GGA-PBE run on hexagonal Pd₂Sn (P6₃/mmc), wavelength: 633, thickness: 10 finished: lowest principal plasma energy = 4.84 eV, reflectivity R(λ = 633 nm) = 51 %, plasmonic quality factor −ε1/ε2 at 633 nm = 0.23, L* = 76, colour coordinate a* = -1, colour coordinate b* = 5
r²SCAN run on Ba3InN (C2/m) finished: enthalpy of formation = -0.60 eV per atom
r²SCAN+D4 run on tetragonal SbOI (P4/nmm) finished: average volume per atom = 23.4 Å3/atom
r²SCAN+rVV10 run on monoclinic Sr₂GaNbO₆ (C2/m) finished: enthalpy of formation = -3.05 eV per atom
HSE06+D3 run on orthorhombic InSeCl (Pmmn) finished: computed E_gap = 1.68 eV
r²SCAN+rVV10 run on Li2HfI6 (R-3) finished: effective mass of electrons = 2.13 m₀
r²SCAN+rVV10 run on orthorhombic RbTlCl (Cmcm) finished: lowest principal plasma energy = 0.03 eV, solar absorptance of a flat surface = 46 %, plasmonic quality factor −ε1/ε2 at 633 nm = 0.32, reflectivity R(λ = 633 nm) = 50 %
r²SCAN run on orthorhombic Th₂CuCH₂ (Immm) finished: total magnetic moment per atom = 0.00 Bohr magnetons per atom
HSE run on rhombohedral BiCuSe₂ (R3̄m) finished: computed E_gap = 0.66 eV
r²SCAN+rVV10 with independent particles and r²SCAN+rVV10's gap run on rhombohedral Cd₂SeBr₂ (R3̄m) finished: ε∞ (IPA) = 6.04, spread in the absorption edge across light polarizations = 0.44 eV
anisotropic Eliashberg theory in PBEsol run on cubic Laves phase HfW₂ finished: Tc (aniso. Eliashberg) = 0.0 K
r²SCAN run on rhombohedral SrCuH (R3̄m) finished: total magnetic moment per atom = 0.00 Bohr magnetons per atom
Boltzmann equation in PET-OMat, on a structure that the potential relaxed and DFT didn't run on rhombohedral BaThO₃ (R3̄), temperature: 300 finished: off-diagonal share of the lattice thermal conductivity at 300 K in an MLIP-based BTE calculation = 6 %, four-phonon scattering fraction for heat-carrying phonons at 300 K (BTE, MLIP) = 6 %, Λ50 at 300 K (phonon BTE, MLIP) = 42.8 nm
r²SCAN, of the electrons alone, at long wavelengths run on KBrO3 (R3m) finished: optical refractive index = 1.660, birefringence Δn = 0.132 [measured: refractive index = 1.678 (trigonal, at 589 nm, in the basal plane)]
r²SCAN run on hexagonal CsBeSb (P6₃/mmc) finished: total magnetic moment per atom = 0.00 Bohr magnetons per atom
r²SCAN run on CeRuRh (Imma) finished: enthalpy of formation = -0.51 eV per atom
r²SCAN run on perovskite KMgF₃ finished: average volume per atom = 12.6 Å3/atom [measured: volume = 12.70 Å³/atom (diffraction)]
r²SCAN with spin-orbit coupling run on rhombohedral RuOs₃Si₄ (R3) finished: r2SCAN spin splitting at the valence band maximum = 278 meV, r2SCAN spin splitting at the conduction band minimum = 169 meV, r2SCAN Rashba coefficient αR at the CBM = 0.91 eV Å, uniaxial spin fraction at the CB edge (r2SCAN) = 100 %, valence-band-edge valley splitting calculated with r²SCAN = 278 meV
r²SCAN run on trigonal ScNb₂Ru₃ (P3̄m1) finished: average volume per atom = 15.8 Å3/atom
r²SCAN+rVV10 run on tetragonal Li₄(CN₂)S (P4/mmm) finished: effective mass of electrons = 0.60 m₀
r²SCAN run on hexagonal Li₂CN₂ (P6₃/mmc) finished: computed E_gap = 4.27 eV
r²SCAN run on orthorhombic Ti₂TaAgCd (Fmm2) finished: enthalpy of formation = 0.00 eV per atom
an optimally tuned hybrid (PBE-based) run on rhombohedral NaAgNb₂O₆ (R3) finished: tuned short-range exact-exchange mixing parameter = 42.1 %, spread of the Wannier function used for tuning = 0.72 Å²
r²SCAN run on MgZn(SeCN)4 (R3) finished: static dielectric constant κ = 5.4
r²SCAN run on monoclinic Ba₂Pb(BO₃)₂ (C2/m) finished: average volume per atom = 14.9 Å3/atom
PBEsol, harmonic run on rhombohedral Tl₂DyCuTe₃ (R3m), element: Cu finished: lowest optical phonon frequency at Γ (PBEsol, negative if imaginary) = 35 1/cm, PBEsol wavenumber of the highest mode at q = 0 with no LO-TO correction = 202 1/cm, PBEsol-calculated frequency of the lowest-lying cell-doubling phonon (negative for an unstable mode) = 19 1/cm, most negative phonon frequency (PBEsol, 0 if no imaginary modes) = 0 1/cm, maximum phonon frequency (PBEsol) = 209 1/cm, mean vibrational frequency calculated with the PBEsol functional = 83 1/cm
HSE06+D3 run on monoclinic HfSe₂S (P2₁/m) finished: total magnetic moment per atom = 0.00 Bohr magnetons per atom
r²SCAN run on rhombohedral Th₂TcAl₃ (R3̄m) finished: mass density = 8.72 g/cm3, energy relative to competing phases = 47 meV atom⁻¹, cohesive energy = 5.26 eV per atom, N(EF) = 0.58 per eV per atom
r²SCAN+rVV10 run on KNaH2 (I-4m2) finished: mass density = 1.49 g/cm3, cohesive energy = 1.91 eV per atom
r²SCAN+rVV10 run on orthorhombic TaPtTe₅ (Cmcm) finished: highest plasma frequency ωp in any direction = 4.22 eV, plasma frequency anisotropy ωp,max/ωp,mid = 1.4
r²SCAN run on hexagonal CsMgH₃ (P6₃/mmc) finished: total magnetic moment per atom = 0.00 Bohr magnetons per atom
r²SCAN+rVV10 run on NbI5Cl6 (P-1) finished: average volume per atom = 34.9 Å3/atom